PBEsol gives LiNbO3-type ZnTiO3 in R3c (-4.5% uniaxial strain along [0001]) an average volume per atom of 10 Å³ per atom.

PBEsol gives Sr3PbS4 (strontium lead sulfide) in P4/mmm, #123 an elastic-constant Debye temperature TD of 292.8 K.

PET-MAD-S 1.6 (machine-learned potential) predicts that half-Heusler YNiBi (P = 8 GPa) has a κl,avg (300 K) of 10.97 W/m·K and a directionally averaged lattice thermal conductivity at 300 K without isotope scattering of 11.09 W/m·K.

revTPSS predicts that Al4BAs5 in R3m, #160 (remark: doubtful: it includes the strain energy of another functional's geometry) has a ΔHf of -0.2 eV atom⁻¹.

r2SCAN predicts that CsTiO6I in P312, #149 ((0001) in-plane biaxial strain of -1%) has a wavenumber of the lowest-lying optical phonon at the Brillouin zone centre (negative if imaginary) of 55.20 1/cm, an orientationally averaged electronic relative permittivity εr,∞ of 3.298, a direction-averaged n(0) of 1.816 and an optical birefringence (extraordinary minus ordinary) of -0.326.

HSE06 predicts that CaCo3B2 (calcium cobalt boride) in P6/mmm, #191 has a D(E) averaged from about 0.2 eV below to about 0.2 eV above EF of 0.145 states/eV per atom.

r2SCAN gives Rb2PdHg2Cl8 (rubidium palladium mercury chloride) in C2/m, #12 (+2.25% shear deformation between [010] and [001]) a wavenumber of the lowest-lying optical phonon at the Brillouin zone centre (negative if imaginary) of 21.08 1/cm, an orientationally averaged electronic relative permittivity εr,∞ of 3.193 and a direction-averaged n(0) of 1.787.

PBEsol gives Co4Zn in I4/m (at 16 GPa) (remark: without LO-TO splitting) a highest-frequency Γ mode without LO–TO splitting of 310 1/cm.

TASK predicts that ordered Rb0.5Li0.5TaO3 in Pmm2, #25 (remark: doubtful) has a hole effective mass (harmonic mean over directions) of 1.712 m_0.

revTPSS gives La3AsS2 in Immm, #71 a D(E) averaged from about 0.2 eV below to about 0.2 eV above EF of 0.446 states/eV per atom.

PET-OMat-S (machine-learned potential) predicts that Hf2N2Se in C2/m, #12 has an average volume per atom of 15 Å³ per atom.

PBEsol predicts that ordered Rb0.5K0.5TlCu2Te2 in C2/m, #12 has a compression modulus of 36 GPa.

PBEsol gives the Y-Zn-Al compound Y2ZnAl in Imm2, #44 a D(E) averaged from about 0.2 eV below to about 0.2 eV above EF of 0.848 states/eV per atom, a mean Fermi speed of 2.822 10⁵ m/s, a G_Hill of 28.65 GPa, a modulus of elasticity (Hill average) of 74.53 GPa, a Drude ħω_p (rms average over x, y and z) of 3.216 eV and a direction-averaged ρλ of 17.16 10⁻¹⁶ Ω m².

HSE06 predicts that the Ta-W-Mo compound TaW2Mo in Immm, #71 (P = 4 GPa) (remark: without LO-TO splitting) has a highest-frequency Γ mode without LO–TO splitting of 266 1/cm.

PBEsol predicts that Sr2AgAs (strontium silver arsenide) in R-3m, #166 (remark: without LO-TO splitting) has a highest-frequency Γ mode without LO–TO splitting of 150 1/cm.

PBEsol predicts that the Ni-Ag-Au-In compound Ni3AgAu2In6 in R-3, #148 ((0001) in-plane biaxial strain of +4.5%, no out-of-plane cell relaxation) has a D(E) averaged from about 0.4 eV below to about 0.4 eV above EF of 0.493 states/eV per atom, a ΔE vs. the undeformed cell of 44.02 meV atom⁻¹ and a direction-averaged in-plane stress σip (positive for tension) of 7.161 GPa.

vdW-DF3-opt1 gives ordered ZnS0.25Se0.25Te0.5 in I-42m, #121 a CBM effective mass of 0.10 m_0.

PBEsol gives BaRuAs (barium ruthenium arsenide) in P4/nmm, #129 ((001) in-plane biaxial strain of +2%, no out-of-plane cell relaxation) a D(E) averaged from about 0.2 eV below to about 0.2 eV above EF of 0.713 states/eV per atom, a ΔE vs. the undeformed cell of 9.216 meV atom⁻¹ and a direction-averaged in-plane stress σip (positive for tension) of 2.602 GPa.

AM05 predicts that anti-ReO3 Cu3N (remark: without LO-TO splitting) has a highest-frequency Γ mode without LO–TO splitting of 669 1/cm. In experiments on Cu3N (cubic anti-ReO3, Pm-3m), the highest zone-centre phonon is 629.1 cm⁻¹ (film, FTIR reflectivity and transmissivity).

PBEsol gives the Sc-Ag compound ScAg5 in F-43m, #216 an average volume per atom of 18 Å³ per atom.

PBEsol predicts that L21 TiRu2Ge (remark: without LO-TO splitting) has a highest-frequency Γ mode without LO–TO splitting of 247 1/cm.

HSE06 gives the Li-Ca-Zr-Au compound LiCaZrAu in F-43m, #216 a calculated bandgap energy of 0.0 eV.

HSE06 predicts that cubic perovskite KZnF3 ((001) in-plane biaxial strain of -1.5%) has a calculated Eg (direct) of 8.181 eV.

CHGNet 0.3.0+D3(BJ) (machine-learned potential) gives Sn2S3Se in P-1 (+0.8% biaxial strain in the (100) plane) an average volume per atom of 23 Å³ per atom.

r²SCAN+rVV10 predicts that ordered CoGa0.5Al0.5 in P4/mmm, #123 has an average volume per atom of 11 Å³ per atom.

r²SCAN-L predicts that IrRhZnSi (iridium rhodium zinc silicide) in F-43m, #216 has a D(E) averaged from about 0.2 eV below to about 0.2 eV above EF of 0.484 states/eV per atom and a mean Fermi speed of 3.858 10⁵ m/s.

HISS+SOC predicts that HfSb2 (hafnium antimonide) in P4/nmm, #129 (+6.75% shear deformation between [110] and [001]) has a D(E) averaged from about 0.2 eV below to about 0.2 eV above EF of 0.265 states/eV per atom, a ΔE vs. the undeformed cell of 10.12 meV atom⁻¹ and a σ_shear of 2.209 GPa.

r2SCAN predicts that AgZnAsO4 in I-4, #82 ((001) in-plane biaxial strain of -0.75%) has a calculated Eg (direct) of 1.982 eV.

HSE06 gives CaAlF6 in Fm-3m a ΔHf of -3.1 eV atom⁻¹.

SOGGA predicts that the La-Y-Cu-Zn compound LaYCuZn in F-43m, #216 (lattice parameters set to LaYAgZn values) has a D(E) averaged from about 0.2 eV below to about 0.2 eV above EF of 1.010 states/eV per atom and a mean Fermi speed of 3.087 10⁵ m/s.

HSE06 gives Li2GeSe3 in Imm2 (+2% biaxial strain in the (001) plane) a wavenumber of the lowest-lying optical phonon at the Brillouin zone centre (negative if imaginary) of 57.31 1/cm.

PET-OMAD-S (machine-learned potential) gives ordered AlP0.8Sb0.2 in I-4, #82 ((001) in-plane biaxial strain of -4.5%) a κl,avg (300 K) of 21.13 W/m·K, a lattice contribution to the thermal conductivity normal to the c axis at 300 K of 21.06 W/m·K, a c-axis lattice thermal conductivity at 300 K of 21.28 W/m·K and a directionally averaged lattice thermal conductivity at 300 K without isotope scattering of 21.35 W/m·K.